First-principles data

Within PBEsol, rocksalt lead(II) sulfide is found to have a Poisson's ratio (Hill average) of 0.262, a longitudinal speed of sound in a polycrystal of 3.714 km/s, a transverse speed of sound in a polycrystal of 2.110 km/s and an elastic Debye temperature of 235.3 K. In the lab, it shows a Poisson's ratio of 0.28 (galena, isotropic mean value for mineral), a longitudinal speed of sound of 3.77 km/s (galena, mean value for mineral), a transverse speed of sound of 2.05 km/s (from the shear modulus and density) and a Debye temperature of 229 K (from elastic constants).
Within PBEsol, cubic Laves phase YPt2 is found to have a Poisson's ratio (Hill average) of 0.295, a longitudinal speed of sound in a polycrystal of 4.553 km/s, a transverse speed of sound in a polycrystal of 2.454 km/s and an elastic Debye temperature of 310.0 K.
CsCl-type LiAg was studied in RPBE, where its Poisson's ratio (Hill average) equals 0.339.
SrS (Fm-3m) (on the lattice of SrSe) was studied in PBE, where its Poisson's ratio (Hill average) equals 0.161, its longitudinal speed of sound in a polycrystal equals 4.396 km/s, its transverse speed of sound in a polycrystal equals 2.795 km/s and its elastic Debye temperature equals 289.9 K.
Within r2SCAN, rocksalt indium nitride is found to have a Poisson's ratio (Hill average) of 0.260, a longitudinal speed of sound in a polycrystal of 6.229 km/s, a transverse speed of sound in a polycrystal of 3.550 km/s and an elastic Debye temperature of 503.8 K. When InN (wurtzite, P63mc) is measured, the Debye temperature is 660 K (calorimetric, calorimetry).
Within LDA, zinc-blende CdSe (F-43m) is found to have a Poisson's ratio (Hill average) of 0.370, a longitudinal speed of sound in a polycrystal of 3.710 km/s, a transverse speed of sound in a polycrystal of 1.683 km/s and an elastic Debye temperature of 188.4 K. In experiments on CdSe (P63mc), the Poisson's ratio is 0.37, the longitudinal speed of sound is 3.57 km/s (single crystal, low temperature, resonant Brillouin scattering), the transverse speed of sound is 1.54 km/s (single crystal, 300 K, piezoelectrically active shear mode) and the Debye temperature is 181 K.
Within PBEsol, cubic perovskite PZO is found to have a Poisson's ratio (Hill average) of 0.288, a longitudinal speed of sound in a polycrystal of 5.961 km/s, a transverse speed of sound in a polycrystal of 3.253 km/s and an elastic Debye temperature of 445.4 K.
Within PBEsol, half-Heusler HfPdSn (#216) is found to have a Poisson's ratio (Hill average) of 0.299, a longitudinal speed of sound in a polycrystal of 4.543 km/s, a transverse speed of sound in a polycrystal of 2.431 km/s and an elastic Debye temperature of 294.8 K.